When ordered W₀.₅Mo₀.₅Pt in Pmm2 is calculated with MACE-MPA-0 (machine-learned potential) (remark: without LO-TO splitting), the highest phonon wavenumber at q = 0 (without LO–TO splitting) is 179 cm⁻¹.
We ran r2SCAN on TlAgSiSe₄ in I4̄ (remark: without LO-TO splitting) and found that its highest phonon wavenumber at q = 0 (without LO–TO splitting) is 404 cm⁻¹.
When AgNa₂Cl₃ in Immm is calculated with PBEsol (remark: without LO-TO splitting), the highest phonon wavenumber at q = 0 (without LO–TO splitting) is 196 cm⁻¹.
When Sr₂BaO₃ in Immm is calculated with PBEsol (remark: without LO-TO splitting), the highest phonon wavenumber at q = 0 (without LO–TO splitting) is 488 cm⁻¹.
When scheelite-type ScVO4 in I41/a (-2% biaxial strain in the (110) plane) is calculated with r2SCAN (remark: without LO-TO splitting), the highest phonon wavenumber at q = 0 (without LO–TO splitting) is 861 cm⁻¹. As measured, unstrained ScVO4 (I41/a) has a highest zone-centre phonon of 826.1 cm⁻¹ (powder, Raman).
We ran PET-OMat-S (machine-learned potential) on GdPdSb in F-43m (remark: without LO-TO splitting) and found that its highest phonon wavenumber at q = 0 (without LO–TO splitting) is 135 cm⁻¹.
We ran PBEsol on ordered AlAs₀.₅Sb₀.₅ in P3m1 (-3.6% (101̄0) biaxial strain) (remark: without LO-TO splitting) and found that its highest phonon wavenumber at q = 0 (without LO–TO splitting) is 375 cm⁻¹.
When tricopper arsenide in Pm3̄m is calculated with rev-vdW-DF2 (remark: without LO-TO splitting), the highest phonon wavenumber at q = 0 (without LO–TO splitting) is 316 cm⁻¹.
When GaInCu₂S₄ in I4̄ is calculated with r2SCAN (remark: without LO-TO splitting), the highest phonon wavenumber at q = 0 (without LO–TO splitting) is 341 cm⁻¹.
When ZnMn₃C in Pm3̄m is calculated with MACE-MPA-0 (machine-learned potential) (remark: without LO-TO splitting), the highest phonon wavenumber at q = 0 (without LO–TO splitting) is 568 cm⁻¹.
We ran MACE-MPA-0 (machine-learned potential) on AlNb₂ in I4/mmm (remark: without LO-TO splitting) and found that its highest phonon wavenumber at q = 0 (without LO–TO splitting) is 272 cm⁻¹.
When ZrLi₂Na₂O₄ in C2/m is calculated with PET-OMat-S (machine-learned potential) (remark: without LO-TO splitting), the highest phonon wavenumber at q = 0 (without LO–TO splitting) is 608 cm⁻¹.